First-principles data

| Crystal | Space group | Case | Functional | Cell volume per atom [A^3/atom] | observed |
|---|---|---|---|---|---|
| Pb3SnTe4 | P4/mmm | - | MACE-MPA-0 (machine-learned potential) | 35 | - |
| orthorhombic magnesium zinc oxide MgZn₃O₄ | Amm2 | -2.4% (010) biaxial strain | PBE+D3(BJ) | 12 | - |
| trigonal tungsten molybdenum sulfide WMoS₄ | P3̄m1 | - | PBE+D3(BJ) | 17 | - |
| orthorhombic O₂Si | Ima2 | -3.6% (001) biaxial strain | Tersoff (force field) | 18 | unstrained O2Si (P3121): volume = 12.56 Å³/atom (diffraction) |
| trigonal O₈Si₃Sn | P3 | P = 1.5 GPa | r²SCAN | 17 | - |
| hexagonal niobium vanadium nitride Nb₄VN₅ | P6̄m2 | -1% (0001) biaxial strain | PET-OMat-S (machine-learned potential) | 10 | - |
| hexagonal BNi₆Si₂ | P6̄2m | ε_[0001] = -1.6%, uniaxial | PET-MAD-S 1.6 (machine-learned potential) | 10 | unstrained BNi6Si2 (P-62m): volume = 10.38 Å³/atom (diffraction) |
| Ba2ZrTiO6 | P4/mmm | - | GGA-PBE | 14 | - |
| AuBiNb2O6 | Pmm2 | -4.5% biaxial strain in the (100) plane | GGA-PBEsol | 12 | - |
| trigonal magnesium zinc selenide MgZn₂Se₃ | P3m1 | P = 2 GPa | GGA-PBE | 24 | - |
| orthorhombic titanium molybdenum nitride Ti₃MoN₂ | Imm2 | ε_[010] = -0.75%, uniaxial | LDA | 12 | - |
| monoclinic SSn₂Te | Cm | ε_[100] = -2%, uniaxial | PET-MAD-S 1.6 (machine-learned potential) | 29 | - |
| trigonal intermetallic Cu₂Al₃ | P3̄m1 | +0.8% (0001) biaxial strain | EAM (force field) | 16 | - |
| orthorhombic Bi₂GeSeTe₃ | Imm2 | - | PET-MAD-S 1.6 (machine-learned potential) | 33 | - |
| tetragonal lead hafnium zirconium oxide Pb₂HfZrO₆ | P4/mmm | - | GGA-PBEsol | 14 | - |
| rhombohedral lanthanum bismuth aluminum oxide LaBiAl₂O₆ | R32 | -4.5% (0001) biaxial strain | PBE+D4 | 10 | - |